DFT results

When K2PdBr4 (P4/mmm) is measured, the optical gap is 1.82 eV (single crystal, 8 K, optical absorption). We ran hybrid DFT (HSE06) on tetragonal dipotassium tetrabromopalladate (K2PdBr4) in P4/mmm, no. 123 and found that its computed smallest direct gap is 2.59 eV. We ran DFT (PBE) on orthorhombic Ni5Si3 in Pbam, no. 55 and found that its net magnetization is 0.00 μ_B/atom. We ran hybrid DFT (HSE06) on monoclinic Li5Ga2Al3O10 in C2/m, no. 12 and found that its computed energy band gap is 7.08 eV. We ran r²SCAN+rVV10 on rhombohedral KGdO2 in R-3m, no. 166 and found that its incompressibility is 88 GPa. When orthorhombic ScTiV2B6 in Amm2, no. 38 is calculated with DFT (r2SCAN), the mass density is 4.74 g/cm³, the signed distance to the hull of all other phases (positive above) is 62 meV atom⁻¹, the cohesive energy Ec is 6.43 eV/atom and the density of states at the Fermi level is 0.30 per eV per atom. We ran r²SCAN+rVV10 on monoclinic CsAlTi2O6 in C2/c, no. 15 and found that its modulus of rigidity (G) is 38 GPa and its elastic modulus is 100 GPa. When orthorhombic CuMnSe2 in Pna21, no. 33 is calculated with r²SCAN+rVV10, the formation energy is -0.52 eV/atom. We ran r²SCAN+U on monoclinic lithium manganese(III,IV) oxide (LiMn2O4) in Pm, no. 6 (remark: the magnetic order is undecided) and found that its net magnetization is 1.00 μ_B/atom. When NaV2F6 in P42/mnm is calculated with DFT (r2SCAN), the mass density is 3.60 g/cm³, the cohesive energy Ec is 4.93 eV/atom and the density of states at the Fermi level is 0.318 per eV per atom. We ran DFT (r2SCAN) on cubic MnNiGe in F-43m, no. 216 and found that its mass density is 7.12 g/cm³, its cohesive energy Ec is 4.17 eV/atom and its density of states at the Fermi level is 0.49 per eV per atom. We ran G0W0 with the Bethe-Salpeter equation (from r²SCAN) on CaSnSiO5 in C2/c (remark: estimated for the indirect exciton, with the direct one at 5.87 eV) and found that its computed Eg^opt (G0W0+BSE) is 5.77 eV. We ran DFT (PBE) on Nb4MoRu3 in Im-3m and found that its modulus of rigidity (G) is 69 GPa and its elastic modulus is 188 GPa. We ran DFT (r2SCAN) on cubic lithium zinc antimonide and found that its formation energy is -0.45 eV/atom. We ran DFT (PBE) on orthorhombic Rb2Mn3S4 in Ibam, no. 72 and found that its formation energy is -0.77 eV/atom. When cubic Cs2AgAu in Fm-3m, no. 225 is calculated with hybrid DFT (HSE06), the computed energy band gap is 0.14 eV. We ran DFT (r2SCAN) on orthorhombic caesium hydroxide (CsOH) in Cmc21, no. 36 and found that its mass density is 4.47 g/cm³, its signed distance to the hull of all other phases (positive above) is -170 meV atom⁻¹ and its cohesive energy Ec is 3.36 eV/atom. We ran optB86b-vdW on LaLu3TeSe5 in P1 and found that its formation energy is -1.76 eV/atom. We ran DFT (r2SCAN) on orthorhombic NbFe2P2 in Pnma, no. 62 and found that its net magnetization is 0.00 μ_B/atom. We ran DFT (PBE) on cubic IrBe in P213, no. 198 and found that its mass density is 14.58 g/cm³, its signed distance to the hull of all other phases (positive above) is 157 meV atom⁻¹, its cohesive energy Ec is 5.93 eV/atom and its density of states at the Fermi level is 0.54 per eV per atom. When cubic Tl2CaO4 in Fd-3m, no. 227 is calculated with r²SCAN+rVV10, the mass density is 7.85 g/cm³, the signed distance to the hull of all other phases (positive above) is 40 meV atom⁻¹ and the cohesive energy Ec is 4.14 eV/atom. When monoclinic Na2ZrGeSe4 in P2/m, no. 10 is calculated with r²SCAN+rVV10, the computed smallest direct gap is 0.45 eV. We ran r²SCAN+rVV10 on cubic TlAgTe in P213, no. 198 and found that its modulus of rigidity (G) is 4.4 GPa and its elastic modulus is 12.7 GPa. We ran DFT (r2SCAN) on tetragonal BaPdSbF in P4/nmm, no. 129 and found that its formation energy is -2.07 eV/atom. We ran DFT (r2SCAN) on rhombohedral Ni3CoO4 in R-3m, no. 166 and found that its cell volume per atom is 9.1 Å3/atom. When orthorhombic K2Cu2GeS4 in C222, no. 21 is calculated with hybrid DFT (HSE06), the cell volume per atom is 21.9 Å3/atom. We ran PBEsol+DMFT at 600 K, paramagnetic on orthorhombic yttrium orthochromite (double counting: following, kelvin: 600) and found that its paramagnetic DMFT band gap is 2.6 eV, its maximum persistent local magnetic moment along one axis in the paramagnetic state (DMFT) is 2.9 μ_B and its largest DMFT instantaneous on-site magnetic moment (z component) is 3.05 μ_B. When CaP3 in P-1 is calculated with r²SCAN+rVV10, the net magnetization is 0.00 μ_B/atom. We ran DFT (r2SCAN) on hexagonal Ti5CuSb3 in P63/mcm, no. 193 and found that its formation energy is -0.55 eV/atom. When zinc-blende cobalt mononitride is calculated with DFT (r2SCAN), the maximum magnetic moment on an individual atom is 1.12 μ_B, the magnetic polarization J is 0.00 T, the magnitude of the spin polarisation P at the Fermi energy is 0.0 % and the energy change from FM to the most stable non-FM ordering is -37.1 meV per magnetic atom. When Ba9P4Br6 in C2/m is calculated with DFT (r2SCAN), the net magnetization is 0.00 μ_B/atom. Experimentally, KI (Pm-3m) has a bulk modulus of 24.2 GPa (8-coordinate, high-pressure phase). When KI in Pm-3m is calculated with r²SCAN+rVV10, the incompressibility is 17 GPa. We ran DFT (r2SCAN) on cubic K2LaNpO6 in Fm-3m, no. 225 and found that its net magnetization is 0.00 μ_B/atom.